Computed values

At the DFT (PBEsol) level, thortveitite-type In2Ge2O7 in C2/m shows a volume of 13 Å³ per atom. In the lab, it shows a volume of 12.73 Å³/atom (300 K, diffraction).

According to DFT (PBE), BiSbO2S2 in Cmmm has a volume of 20 Å³ per atom.

According to Stillinger-Weber (force field), ordered CdSe0.75Te0.25 in P3m1 has a volume of 29 Å³ per atom.

According to DFT (LDA), Pt6Ge2Si in P-62m (-1% [1-100] uniaxial strain) has a volume of 15 Å³ per atom.

At the DFT (r2SCAN) level, rock-salt CdTe in Fm-3m shows a volume of 28 Å³ per atom. As measured, CdTe (F-43m) has a volume of 34.01 Å³/atom (diffraction).

At the DFT (PBEsol) level, delta-WN in P-6m2 shows a volume of 10 Å³ per atom. Measurements on it find a volume of 10.23 Å³/atom (diffraction).

At the DFT (LDA) level, Ti2TaAl3 in P4/mmm shows a volume of 16 Å³ per atom.

According to PET-MAD-S 1.6 (machine-learned potential), ordered Sn0.3Ge0.4Si0.3 in Cm has a volume of 25 Å³ per atom.

At the rigid-ion Morse (force field) level, rutile SnO2 in P42/mnm ((001) plane strained biaxially by -0.8%) shows a volume of 12 Å³ per atom. When unstrained SnO2 (P42/mnm) is measured, the volume is 11.91 Å³/atom (diffraction).

At the EAM (force field) level, CoMg2 in P-3m1 shows a volume of 18 Å³ per atom.

According to rev-vdW-DF2, ordered ReS1.25Se0.25Te0.5 in P3m1 (under 2 GPa) has a volume of 19 Å³ per atom.

At the DFT (PBE) level, La2CdGe in Amm2 shows a volume of 30 Å³ per atom.